Simulation summary

With HISS, we obtain for LaCuS2 (space group P3m1) (+2.25% shear strain between [0001] and [1-100]) a calculated bandgap of 3.08 eV.
With HSE06, we obtain for AuIn2AsTe2 (space group I-4m2) a calculated bandgap of 0.00 eV.
Calculations on tetragonal ordered Cs0.5Rb0.5CdP (space group P4mm) with PBEsol yield a calculated bandgap of 0.50 eV.
With HISS, we obtain for W2ZnO4 (space group Fd-3m) a calculated bandgap of 0.00 eV.
With PBEsol+DMFT, we obtain for trigonal MnTiTe4 (space group P-3m1) (under 2 GPa pressure) a calculated bandgap of 0.00 eV.
With DD-r2SCANH, we obtain for trigonal ordered Sc0.25Al0.75N (space group P3m1) ((0001) biaxial strain, ε = -2%) a calculated bandgap of 4.68 eV.
Calculations on trigonal VMo3Hf2C6 (space group P3m1) (in the unit cell of Hf2Ta3VC6) with BLYP yield a calculated bandgap of 0.00 eV.
With DD-r2SCANH, we obtain for gamma-Si3N4 (+4.5% [111] uniaxial strain, lateral dimensions fixed) a calculated bandgap of 4.88 eV. As measured, unstrained Si3N4 (Fd-3m) has a band gap of 5.05 eV.